zinc telluride (ZnTe) (space group #194), input structure: Cmcm, No. 63 / GGA-PBEsol / atomic volume: 28 Å³/atom; vs experiment: ZnTe (F-43m): volume 28.08 Å³/atom (diffraction)
C14H8ClNO2 (space group P212121), at 3 GPa / HSE06+D3(BJ) / atomic volume: 9 Å³/atom; vs experiment: C14H8ClNO2 (P212121) at ambient pressure: volume 10.99 Å³/atom (294 K, diffraction)
CsAgSe (space group Cmcm) / r²SCAN / atomic volume: 40 Å³/atom
CuC2N3 (space group Pnma) / r²SCAN / atomic volume: 14 Å³/atom
CdPb3S2Se2 (space group #160), (11-20) in-plane biaxial strain of -2.25% / PET-OMAD-S (machine-learned potential) / atomic volume: 25 Å³/atom
wurtzstannite Cu2GeHgS4, (010) in-plane biaxial strain of +0.75% / HSE / atomic volume: 20 Å³/atom; vs experiment: unstrained Cu2GeHgS4 (I-42m): volume 19.84 Å³/atom (diffraction)
orthorhombic iron tetraboride, (001) in-plane biaxial strain of -1.5% / GGA-PBEsol / atomic volume: 7 Å³/atom; vs experiment: unstrained FeB4 (Pnnm): volume 7.28 Å³/atom (diffraction)
TiCo5 (space group Cm) / GGA-PBEsol / atomic volume: 11 Å³/atom
Au4In3Sn3 (space group #156) / GGA-PBEsol / atomic volume: 23 Å³/atom
CaGeHg2 (space group #225) / GGA-PBEsol / atomic volume: 22 Å³/atom
silver dicyanamide (AgC2N3) (space group #62), (001) in-plane biaxial strain of +1.5% / r²SCAN / atomic volume: 15 Å³/atom; vs experiment: unstrained AgC2N3 (Pnma): volume 14.53 Å³/atom (diffraction)
tantalum diselenide (TaSe2) (space group #160), 6 GPa / LDA / atomic volume: 19 Å³/atom; vs experiment: TaSe2 (P63/mmc) at ambient pressure: volume 21.58 Å³/atom (diffraction)